Calculated properties

At the r²SCAN+U level, Mo18O49 (P2/m, No. 10) shows a V/N of 13.2 Å³/atom.
According to r2SCAN meta-GGA, Ag2Se (R-3, No. 148) has a V/N of 28.5 Å³/atom. When Ag2Se (P212121) is measured, the volume is 19.80 Å³/atom (diffraction).
According to r2SCAN meta-GGA, Li2CuN (P6/mmm, No. 191) has a V/N of 10.7 Å³/atom.
At the r2SCAN meta-GGA level, Rb2AgAuC4 (I4/mmm, No. 139) shows a V/N of 26.5 Å³/atom.
According to r²SCAN+rVV10, CsCa2InBr6 (R3, No. 146) has a V/N of 35.2 Å³/atom.
According to r2SCAN meta-GGA, RbReN2S (Pbcm) has a V/N of 25.7 Å³/atom.
According to r²SCAN+U, MnSn2F6 (P21/c, No. 14) has a V/N of 18.6 Å³/atom.
According to r²SCAN+rVV10, IrSiS3 (R-3) has a V/N of 18.4 Å³/atom.